Computed values

Q: What does PBEsol give for MgZnO2 (space group P3m1) (at 10 GPa)?
A: The cell volume per atom is 11.1 A^3/atom.

Experimentally, InN (wurtzite, P63mc) has a Debye temperature of 660 K (calorimetric, calorimetry).
Q: What does r2SCAN give for rock-salt InN (space group Fm-3m)?
A: The isotropic Poisson ratio (VRH) is 0.259, the longitudinal acoustic velocity (polycrystalline average) is 6.232 km/s, the v_t (polycrystal) is 3.553 km/s and the Debye temperature from elastic wave velocities is 504.3 K.

Q: What does LDA give for monoclinic Li2MnO3?
A: The shortest Mn–neighbor distance in the first coordination shell is 1.873 angstrom and the distance from Mn to its farthest first-shell neighbor is 1.886 angstrom.

Task: estimate the MACE-MPA-0 (machine-learned potential) result for SrAl2TiO6 (space group Imm2) (biaxially strained by -2% in the (010) plane).
Answer: cell volume per atom 10.2 A^3/atom

Q: What does rVV10 give for TiCrI6 (space group R3)?
A: The largest atomic spin magnetic moment is 3.058 μB.

Q: What does PBEsol give for PbY2ZrO6 (space group R32)?
A: The ρ is 6.466 g/cm³, the mean nearest-neighbour distance is 2.112 angstrom, the cell length a is 5.918 angstrom, the unit cell dimension c is 14.54 angstrom and the average distance from the Y site to its 6 nearest neighbors is 2.244 angstrom.

Q: What does PBE+D3 give for In2PSb (space group P3m1) (biaxially strained by +1% in the (0001) plane)?
A: The density of states within about 0.2 eV of the Fermi energy is 0.051 states/eV per atom.

Q: What does r2SCAN give for TaWO4 (space group I-4m2)?
A: The ρ is 10.55 g/cm³, the mean nearest-neighbour distance is 1.992 angstrom, the cell length a is 3.983 angstrom, the unit cell dimension c is 8.504 angstrom and the average distance from the Ta site to its 6 nearest neighbors is 2.036 angstrom.

Task: estimate the WC result for Sc2Al3BN6 (space group P3m1).
Answer: electron effective mass 0.69 m0

Task: estimate the PBE result for AlIn2GaO6 (space group R3).
Answer: E_f -1.91 eV/atom

Q: What does PBE give for YPb2TaO6 (space group P4/mmm) (at 8 GPa)?
A: The cell length a is 4.150 angstrom, the unit cell dimension c is 8.289 angstrom, the ρ is 9.077 g/cm³, the mean nearest-neighbour distance is 2.174 angstrom, the shortest Ta–neighbor distance in the first coordination shell is 1.927 angstrom and the distance from Ta to its farthest first-shell neighbor is 2.075 angstrom.

Task: estimate the r2SCAN result for SrLaCuO4 (space group I4mm) (+1.5% biaxial strain in the (001) plane).
Answer: cell volume per atom 13.3 A^3/atom

Task: estimate the PBE result for In2GaAl2N5 (space group Cm).
Answer: average distance from the N site to its 4 nearest neighbors 2.033 angstrom

Experiment gives SrSnO3 (Pnma) a volume of 13.07 Å³/atom (diffraction).
Q: What does PBEsol give for SrSnO3 (space group Cmcm)?
A: The cell volume per atom is 13.2 A^3/atom.

In experiments on PtMn3 (Pm-3m), the volume is 14.08 Å³/atom (diffraction).
Q: What does rVV10 give for PtMn3 (space group Pm-3m) (remark: not the ground state)?
A: The cell volume per atom is 12.3 A^3/atom.

Task: estimate the SevenNet-0 (machine-learned potential) result for AuCuI2 (space group R3m) (at p = 1.5 GPa).
Answer: cell volume per atom 29.9 A^3/atom

When unstrained H2O (ice, P63/mmc) is measured, the optical gap is 7.4 eV (ultraviolet absorption edge).
Q: What does GW (G0W0 from PBE) give for H2O (space group P42nm) (uniaxial strain ∥ [001]: +3.6%, transverse dimensions constant)?
A: The theoretical direct band gap is 8.943 eV.

Q: What does WC give for Rb4SnO4 (space group P-1) (ε_[100] = +2%, uniaxial) (remark: doubtful)?
A: The direction-averaged hole mass m_h (harmonic mean) is 2.646 m0.

Task: estimate the PBEsol result for GaAl2PAs2 (space group P3m1) (biaxially strained by -1% in the (0001) plane).
Answer: E_strained − E_unstrained 2.424 meV atom⁻¹ and average in-plane normal stress (+ tensile, − compressive) -1.741 GPa

As measured, YPb2 (phase not stated) has a formation enthalpy of -111.7 kJ/mol (direct isoperibol calorimetry).
Q: What does BLYP give for YPb2 (space group P6/mmm)?
A: The E_f is -0.18 eV/atom.

Task: estimate the r2SCAN result for Ti3Hf2C2N3 (space group R3m) (biaxially strained by -1.2% in the (0001) plane).
Answer: cell volume per atom 10.5 A^3/atom

Q: What does revTPSS give for HfCl3 (space group P63/mcm) (at p = 1 GPa) (remark: doubtful)?
A: The density of states within about 0.2 eV of the Fermi energy is 0.353 states/eV per atom.

Task: estimate the PBEsol result for Ta2Al3C4 (space group P63/mmc) (at p = 7.5 GPa).
Answer: density of states within about 0.4 eV of the Fermi energy 0.136 states/eV per atom

Q: What does AM05 give for Li4In2GaSb (space group R-3m)?
A: The E_f is -0.30 eV/atom.